Simulation summary

DFT (r2SCAN) gives ZrSnGe (#63) a volume of 21.0 Å³/atom.
r²SCAN+rVV10 gives Sb3Se2 (R-3m) a volume of 27.7 Å³/atom.
DFT (r2SCAN) predicts that CuMgInTe3 (Cm) has a volume of 31.5 Å³/atom.
Experiment gives RbCd(SCN)3 (P21/c) a volume of 21.67 Å³/atom (diffraction). hybrid DFT (HSE06) gives RbCd(SCN)3 (P21/c) a volume of 23.3 Å³/atom.
hybrid DFT (HSE06) predicts that AgGeON (Pmc21) has a volume of 15.1 Å³/atom.
optB86b-vdW gives MgPd2In2 (#164) a volume of 19.4 Å³/atom.
optB86b-vdW predicts that TaGa2 (#63) has a volume of 16.1 Å³/atom.
r²SCAN+rVV10 predicts that brownmillerite Sr2ScGaO5 has a volume of 14.0 Å³/atom.
DFT (r2SCAN) predicts that Fe3Se4S2 (#6) has a volume of 15.5 Å³/atom.
DFT (r2SCAN) gives Co7Pt6 (R-3m) a volume of 13.1 Å³/atom.
DFT (r2SCAN) gives Th2NiC2 (I4/mmm) a volume of 17.5 Å³/atom.
r²SCAN+rVV10 predicts that AgAlSnS4 (#82) has a volume of 23.6 Å³/atom.
Experiment gives TbS (Fm-3m) a volume of 20.98 Å³/atom (diffraction). DFT (r2SCAN) gives TbS (Fm-3m) a volume of 21.2 Å³/atom.
DFT (r2SCAN) gives LiY2Sn6 (#65) a volume of 24.9 Å³/atom.
DFT (r2SCAN) gives Y2AgHg (Fm-3m) a volume of 24.6 Å³/atom.
DFT (r2SCAN) gives Ba2PbBi2 (#71) a volume of 39.4 Å³/atom.
In the lab, PbPo (Fm-3m) shows a volume of 35.77 Å³/atom (diffraction). hybrid DFT (HSE06) gives rocksalt PbPo a volume of 36.7 Å³/atom.
vdW-DF-cx predicts that Lu2C (#166) has a volume of 20.0 Å³/atom.
DFT (r2SCAN) predicts that ZrVGe (#139) has a volume of 17.1 Å³/atom.
DFT (r2SCAN) predicts that NiAs-type AlP has a volume of 16.0 Å³/atom.
Experiment gives Ga2Se3 (Cc) a volume of 24.56 Å³/atom (diffraction). HSE06+D3 predicts that Ga2Se3 (#166) has a volume of 20.7 Å³/atom.
r²SCAN+D4 predicts that GeSb4S4 (#164) has a volume of 25.6 Å³/atom.
DFT (r2SCAN) predicts that Ba3In2Te2S4 (#44) has a volume of 33.4 Å³/atom.
DFT (r2SCAN) gives Fe5Ni (#65) a volume of 11.6 Å³/atom.